compound; symmetry; system; method; remark; volume [Å3/atom]; expt.
MgCd4Te5; I-4m2; -2% biaxial strain in the (001) plane; GGA-PBEsol; -; 34; -
IrSF; P3m1, trigonal; -; PBEsol+D3(BJ)-ATM+SOC; -; 15; -
WSTe; R3m, rhombohedral; biaxial ε_∥ = +1%, (0001) plane; r2SCAN+rVV10; -; 22; -
MgCd5S6; Cm; -2.4% biaxial strain in the (010) plane; BEEF-vdW; -; 25; -
AsOF; P-1, triclinic; -; r2SCAN+D3(BJ); doubtful; 15; -
Tl2CaI4; C2/m, monoclinic; at 2 GPa; GGA-PBEsol; -; 35; -
BiSbSeTe2; P2/m, monoclinic; -; rVV10; -; 33; -
modderite (CoAs); -; -; r²SCAN; -; 13; volume 13.52 Å³/atom (diffraction)
WTi; P4/nmm, tetragonal; -; rSCAN; -; 16; -
IrLiS2; P6_3/mmc, hexagonal; -; GGA-PBEsol; -; 17; -
ReVP2; P-3m1, trigonal; -; r2SCAN-L; -; 14; -
BaMgPt2In; I-4m2; -; GGA-PBEsol; -; 23; -